At the vdW-DF3-opt2 level, Na₄Li₂GeSbS₂ (Pm) shows an energy of formation of -0.80 eV/atom.

According to HSE06, NaCuSb₂ (Pna2₁) has a net moment of 0.00 μB/atom.

According to G₀W₀@r2SCAN, NaY2S3 (P63/mmc) (start: r²SCAN) has a lifetime of electrons at 2 eV by G0W0 of 3.7 fs, an inelastic mean free path of electrons at 2 eV by G0W0 of 1.7 nm and an inelastic mean free path of electrons at 5 eV by G0W0 of 0.5 nm.

At the r2SCAN+rVV10 level, Ge₃SiS₈ (P4̄m2) (temperature: 300) shows a lattice thermal conductivity in its best direction at 300 K by the Boltzmann equation in r2SCAN of 37.98 W/(m K), a mean lattice thermal conductivity with one isotope of each element at 300 K by the Boltzmann equation in r2SCAN of 26.87 W/(m K), a share of the heat-carrying phonons' scattering that is by four-phonon collisions at 300 K by the Boltzmann equation in r2SCAN of 8.0 %, a free path beyond which half of the heat is carried at 300 K by the Boltzmann equation in r2SCAN of 48.6 nm, a lattice thermal conductivity along a at 300 K by the Boltzmann equation in r2SCAN of 37.98 W/(m K) and a lattice thermal conductivity along b at 300 K by the Boltzmann equation in r2SCAN of 37.98 W/(m K).

At the r2SCAN level, a (111) slab of beta″-MgAl₃ shows a surface energy of 0.85 J/m2.

At the r2SCAN level, the (21-30) surface of PdBi (P63/mmc) shows a surface energy of 0.76 J/m2.

According to r2SCAN, Ca₃(PO₄)₂ (tricalcium phosphate) (R3̄m) has a bulk modulus of 113 GPa. Experiment gives Ca3(PO4)2 (R-3m) a bulk modulus of 100.2 GPa (powder, 300 K, synchrotron XRD in diamond-anvil cell to 40 GPa).

At the r2SCAN level, MgGeTeO₆ (P312) shows a bulk modulus of 216 GPa.

According to SCAN, Li₂CaMgP₂ (P3m1) has an energy of formation of -1.02 eV/atom.

According to r2SCAN+U, a (011̄2) slab of AlCrO₃ (R3c) has a surface energy of 1.76 J/m2.

According to r2SCAN, BeZn₂GeP₂Se₂ (P4̄m2) has a shear modulus of 47 GPa and a Young's modulus of 117 GPa.

At the AMSET without the carriers' screening of phonons (r2SCAN's bands fitted to HSE06's, with spin-orbit coupling) level, SnGeTe₂ (R3m) shows a mobility of electrons at 300 K by AMSET of 305 cm²/(V s), a peak power factor with electrons at 300 K by AMSET of 36.4 μW/(cm K²), a Seebeck coefficient with 10¹⁹ electrons per cm³ at 300 K by AMSET of -279 μV/K, a peak figure of merit with electrons at 300 K for an assumed lattice of 0.72, a mobility of electrons at 300 K by AMSET along the second-best axis of 319 cm²/(V s) and a rate at which polar phonons scatter electrons in the pure crystal at 300 K of 15.3 per ps.

At the r2SCAN level, Sr5La19Bi3S29 (P1) shows an energy of formation of -2.34 eV/atom.

At the PBEsol level, MgNb₆O₁₆ (Cm) shows a density of 5.15 g/cm³ and an energy above competing phases of 38 meV/atom.

At the r2SCAN level, Pd5Te2 (C2/m) shows a calculated band gap of 0.00 eV.

At the r2SCAN level, a (0001) slab of Cu₇Be₆ (R3̄m) shows a surface energy of 1.98 J/m2.

According to PBEsol, WB (tungsten monoboride) (Cmcm) has a bulk modulus of 354 GPa. As measured, WB (I41/amd) has a bulk modulus of 381 GPa (powder, radial X-ray diffraction in a diamond anvil cell to 36 GPa).

According to r2SCAN+D4, Pt₆SbAsTe₂ (P6̄m2) has a net moment of 0.00 μB/atom.

According to HSE06, NaBeP (P6₃/mmc) has a least vertical distance from the electrons' band to the next, near its edge, in HSE06, up to 5 eV of 0.41 eV and a limited density-of-states mass of the electrons in HSE06 of 2.26 mₑ.

According to r2SCAN, a (103) slab of LaCu₄P₃ (P4/nmm) has a surface energy of 0.90 J/m2.

At the r2SCAN+rVV10 level, SrB₂O₄ (strontium metaborate) (R3̄c) shows an energy of formation of -2.93 eV/atom.

At the PBEsol level, YSb (Cmcm) shows a shear modulus of 25 GPa and a Young's modulus of 67 GPa.

According to the Boltzmann equation for a metal (on r2SCAN's electron-phonon coupling, with PBEsol's spin-orbit correction), TiSiTe (P4/nmm) (spin-orbit: if heavy) has a phonon-limited resistivity at 300 K in r2SCAN, with any correction for spin-orbit coupling of 21.51 μΩ cm, a phonon-limited resistivity at 300 K along the best direction of 14.74 μΩ cm, a ratio of the highest to the lowest resistivity by direction of 17.80, a mean free path of electrons at 300 K in r2SCAN, with any correction for spin-orbit coupling of 13.2 nm, a Drude lifetime of the electrons at 300 K in r2SCAN, with any correction for spin-orbit coupling of 26.2 fs and a resistivity at 300 K of a square wire 8 nm wide in r2SCAN, with any correction for spin-orbit coupling of 35.7 μΩ cm.

According to r2SCAN, the (111) surface of TiTa5Re4 (P4/mmm) has a surface energy of 3.32 J/m2.